Simulation summary

HfSSe [P3m1], two-dimensional structure, layer count 3
functional: GGA-PBEsol
ionization potential (IP): 5.7 eV

K4HgP2 [R-3m]
functional: HSE06@PBE
computed E_g (direct): 1.740 eV

Al2CS [R3m]
functional: GGA-PBE
V/N: 16 Å³ per atom

LaSi [Cmcm], (100) surface, 6.9 Å film
functional: SevenNet-l3i5 (machine-learned potential)
E_surf: 1.0 J/m^2

HfVSe₂Te₂ [Pm], two-dimensional structure, layer count 2
functional: PBE+D3(BJ)
remark: doubtful
vacuum work function: 5.1 eV

Ti₂Mo₂CN [Imm2], (100) facet, 8.4 Å thick
functional: GGA-PBE
E_surf: 2.0 J/m^2

ScHfSi [P6₃/mmc], (101̄0) facet, 8.1 Å thick
functional: GGA-PBE
vacuum work function: 3.3 eV

BaNiS₂ [P4/nmm], aluminum at the nickel position, Al doping level: 25%
functional: GGA-PBE
remark: doubtful
net spin magnetic moment per cell: 2.392 μB
largest local magnetic moment (spin contribution): 0.719 μB

GeSi₃ [P3m1], aluminum at the silicon position (next to 1 Ge and 3 Si), 1 of 27 replaced
functional: GGA-PBEsol
remark: doubtful
substitution energy: 0.6 eV

Sr2CuO4, (001) film, about 12 Å thick (on the ordered crystal's own axes), with Pb for the outermost Sr
functional: GGA-PBEsol
vacuum work function: 5.0 eV

Ga4AlSb5 [R3m], (11-20) surface, 8.7 Å film
functional: GGA-PBEsol
ionization potential (IP): 4.6 eV

orthorhombic MgSiN₂ [Pna2₁], (010) facet, 16.2 Å thick
functional: HSE06@PBE
computed E_g: 4.3 eV
lab value: bulk MgSiN2 (wurtzite-type superstructure, orthorhombic, Pna21): band gap 5.6 eV (powder, X-ray absorption and emission spectroscopy)

hexagonal La₂O₃
functional: MACE-MPA-0+D3(BJ) (machine-learned potential)
heat of formation: -3.7 eV atom⁻¹
lab value: formation enthalpy -3.718 eV/atom (hexagonal, 298.15 K)

Nb₄C₃ [R3̄m], (112̄0) facet, 6.2 Å thick
functional: GGA-PBEsol
average nearest-neighbor distance: 2.084 Å
film thickness (nucleus to nucleus): 4.679 Å
shortest interatomic distance: 2.029 Å

Li₂Sn₅ [P4/mbm]
functional: LDA
remark: doubtful
electronic density of states near the Fermi level (within about 0.4 eV): 0.349 states/eV per atom

Cd₄Se₃Te [P3m1], indium at the cadmium position (site 2 of 4), 1 of 16 replaced
functional: BLYP+D3(BJ)
computed maximum bandgap in the neighbourhood of the Fermi energy: 0.325 eV
computed occupied-unoccupied gap: 0.000 eV

GaAlN₂ [P3m1], neutral aluminum-on-gallium antisite, 36-atom cell, chemical potentials of the pure elements
functional: PET-OMat-S (machine-learned potential)
defect formation enthalpy ΔH_f: -1.9 eV

HfZr₃Ge₄Si₄ [C222]
functional: PET-OMat-S (machine-learned potential)
shear modulus (VRH average): 80.45 GPa
E_Hill: 196.7 GPa
Γ-point frequency of the computational cell's topmost phonon branch: 319.3 cm^-1
enthalpy of mixing ΔH_mix from the F222 end members ZrGeSi and HfGeSi: -1.390 meV/atom

Co₃Fe [Pm3̄m], neutral cobalt vacancy, calculated in a cell of 32 atoms
functional: GGA-PBE
electronic density of states near the Fermi level (within about 0.4 eV): 1.183 states/eV per atom
spin polarisation in the vicinity of the Fermi level: -38.46 %
net spin magnetic moment per cell: 55.96 μB
largest local magnetic moment (spin contribution): 2.516 μB

TaW₃Ge₄Si₄ [Cm]
functional: r²SCAN
heat of formation: -0.1 eV atom⁻¹

rutile TiO₂ [P4₂/mnm]
functional: r2SCAN+rVV10
computed E_g: 2.2 eV
lab value: band gap 3.05 eV (rutile, crystalline)

4H-SiC
functional: GGA-PBE
V/N: 10 Å³ per atom
lab value: SiC (R3m): volume 10.35 Å³/atom (diffraction)

MoSeTe [R3m], sheet, 2 layers
functional: r²SCAN
computed E_g (direct): 0.745 eV

Hf4C3N [Pm-3m]
functional: LDA
V/N: 12 Å³ per atom